First-principles data

Within HSE, Cu₂TeSe₃ (space group No. 9) is found to have a V/N of 23.7 Å3/atom.
Within PET-MAD-S 1.6 (machine-learned potential), CaAg₂ZnF₈ (space group No. 12) is found to have a V/N of 14.3 Å3/atom.
Ti2CoAl (space group R3m) was studied in GGA-PBEsol, where its V/N equals 14.6 Å3/atom.
ZrPt₂Se₄Te₂ (space group No. 8) was studied in rVV10, where its V/N equals 25.2 Å3/atom.
Within PET-MAD-S 1.6 (machine-learned potential), HfZr3CN2 (space group C2) is found to have a V/N of 14.1 Å3/atom.
Within r²SCAN, Mg4CoIr3Sn4 (space group I-42m) is found to have a V/N of 19.2 Å3/atom.
Mg₂Zn₂Al (space group No. 127) was studied in PET-OMAD-S (machine-learned potential), where its V/N equals 17.9 Å3/atom.
CoAu₂Ga₂ (space group No. 156) was studied in PET-OMat-S (machine-learned potential), where its V/N equals 17.1 Å3/atom.
Within r²SCAN, Ag₃Pt₂Cu₃ (space group No. 12) is found to have a V/N of 14.8 Å3/atom.
MgMnSTe (space group No. 26) was studied in GGA-PBEsol, where its V/N equals 26.2 Å3/atom.
In experiments on NiTe (P63/mmc), the volume is 18.45 Å³/atom (diffraction). NiTe (space group No. 87) was studied in r²SCAN, where its V/N equals 20.0 Å3/atom.
Within PET-OMat-S (machine-learned potential), V3CuAg (space group Fmm2) is found to have a V/N of 14.0 Å3/atom.
Ta₂WSn (space group No. 40) was studied in WC, where its V/N equals 17.6 Å3/atom.
CoNi₃B₄ (space group No. 8) was studied in GGA-PBEsol, where its V/N equals 7.8 Å3/atom.
Within GGA-PBEsol, Pb₂Sn₂SeS₃ (space group No. 65) is found to have a V/N of 25.4 Å3/atom.
Mo₂Re₂S₅Te₂Se (space group No. 6) was studied in r2SCAN+D3(BJ), where its V/N equals 19.8 Å3/atom.
Within GGA-PBEsol, Y₂CoIn (space group No. 63) is found to have a V/N of 22.9 Å3/atom.
Within MACE-MPA-0 (machine-learned potential), cementite-type Cr₃C is found to have a V/N of 9.6 Å3/atom.
Within PET-OMat-S (machine-learned potential), Ca5LaN4 (space group C2/m) is found to have a V/N of 20.8 Å3/atom.
Sn₂Mo₂S₅Se₃ (space group No. 8) was studied in PET-MAD-S 1.6+D3(BJ) (machine-learned potential), where its V/N equals 22.1 Å3/atom.
Within PET-OMAD-S (machine-learned potential), Ga₂GeSe (space group No. 122) is found to have a V/N of 23.6 Å3/atom.
HfSn₂S₄Se₂ (space group No. 12) was studied in PET-OMat-S+D3(BJ) (machine-learned potential), where its V/N equals 23.5 Å3/atom.
Within GGA-PBEsol, TaTiCo₃Ru₃ (space group No. 6) is found to have a V/N of 12.8 Å3/atom.
Measurements on NbIr3 (Pm-3m) find a volume of 14.72 Å³/atom (diffraction). NbIr3 (space group P63/mmc) was studied in r²SCAN, where its V/N equals 14.8 Å3/atom.
Within GGA-PBEsol, Bi₄S₃OTe₂ (space group No. 21) is found to have a V/N of 25.1 Å3/atom.
Cd₄Te₂SSe (space group No. 8) was studied in OFR2, where its V/N equals 30.2 Å3/atom.
Within GGA-PBEsol, BAl₃Sb₂As₂ (space group No. 35) is found to have a V/N of 23.2 Å3/atom.
Mn₂CoS₂O₄ (space group No. 8) was studied in rVV10, where its V/N equals 13.1 Å3/atom.
CrGe (space group No. 191) was studied in GGA-PBEsol, where its V/N equals 14.6 Å3/atom.
HfTa₃ (space group No. 123) was studied in HISS, where its V/N equals 19.1 Å3/atom.
YNi₂B₂C (space group No. 139) was studied in r²SCAN, where its V/N equals 10.7 Å3/atom.
Within PET-OMat-S (machine-learned potential), Mg2ScPd (space group F-43m) is found to have a V/N of 19.0 Å3/atom.